First-principles data

crystal  symmetry  system  theory  remark  net magnetic moment [μB/atom]  experimental value
TiVO4  I-4m2, no. 119  -  AM05  -  0.16  -
Cu3GeO4  I-42m, no. 121  -  DFT (PBEsol)  -  0.12  -
Mn2Au3  I4/mmm, no. 139  +3% biaxial strain in (001), no Poisson relaxation  rSCAN  -  1.74  -
MnAl2TiO6  R3  -  LC-ωPBE  not the ground state  0.50  -
NiAu  Pm-3m  on the lattice of PdAu  WC+SOC  doubtful  0.17  -
Fe6InSb  P4/mmm, no. 123  (001)-plane biaxial strain: +3.6%  HSE12  -  2.27  -
Sr2OsBiO6  R-3  -  PBEsol+SOC  -  0.25  -
La3CeCu2O8  Amm2  at 6 GPa  OFR2  -  0.01  -
RbCuMnTe2  I-4m2, no. 119  -  DFT (PBEsol)  -  0.99  -
Hf4CrC2N3  I4mm, no. 107  with the lattice vectors of Ti4CrC2N3  HSEsol  -  0.25  -
LaNd2SnO  P4/mmm, no. 123  (001)-plane biaxial strain: +1%  HISS  doubtful: the cells may be in different spin or electronic states, so their differences needn't come from the stated change  1.39  -
PuH3  P6_3/mmc, no. 194  -  LDA+U  -  1.25  -
Sr2FeO4  I4/mmm, no. 139  ↑↓↑↓ spin order  DFT (PBEsol)  -  0.00  -
MnNi2  P2_1/m, no. 11  -3% strain applied along the [100] axis  HSE12s  doubtful: the cells may be in different spin or electronic states, so their differences needn't come from the stated change  0.45  -
MnFe2Si  Fm-3m, no. 225  (001)-plane biaxial strain: +2%  DFT (LDA)  -  0.75  unstrained MnFe2Si (Fm-3m): saturation moment per atom 0.55 μB (polycrystal, 3 K, vibrating sample magnetometry)
Ti3Cr3C4  P3m1, no. 156  -  hybrid DFT (HSE06)  -  0.64  -
NiC2N2SeS  Cm, no. 8  parallel magnetic moments  LDA+U  -  0.29  -
BaSrZrMnO6  F-43m  spins parallel  DFT (PBEsol)  -  0.30  -
AgCu2MnSe4  Aem2, no. 39  -  DFT (r2SCAN)  -  0.29  -
Au4MnTe4  I-42m, no. 121  -  DFT (r2SCAN)  -  0.45  -
Co2FeSi  Fm-3m  +3% uniaxial strain along [111]  MGGAC  -  1.50  unstrained Co2FeSi (Fm-3m): saturation moment per atom 1.48 μB (1.8 K, SQUID magnetometry)
MgMn2Hg2Te5  Cm, no. 8  -  hybrid DFT (HSE06)  -  1.00  -
Li2BaCrO4  I-42m, no. 121  ↑↓↑↓ spin order  TPSSh  -  0.00  -
KLiVF6  P312, no. 149  -  OFR2  -  0.11  -
KFeO6I  P312  at 5 GPa  M08-SO  -  0.22  -
VPd5  Cmmm, no. 65  (100)-plane biaxial strain: -0.8%  DFT (PBEsol)  -  0.09  -
Co5Al  P4/mmm  on the lattice of Pt5Al  HISS  -  1.67  -
MgMnCu4Zn2  P4/mmm  +3% biaxial strain in the (100) plane  optPBE-vdW  -  0.00  -
ScTiCu  P-62m  -  DFT (PBEsol)  -  0.14  -
FeTi2Si2  P4/mbm  on the lattice of FeTi2Ge2  DFT (r2SCAN)  -  0.41  -
CoPtAgCu  Pmm2, no. 25  -  DFT (PBEsol)  -  0.46  -
MnPt9Au2  P4/mmm, no. 123  +1.5% biaxial strain in (100), no Poisson relaxation  r²SCAN+SOC  -  0.40  -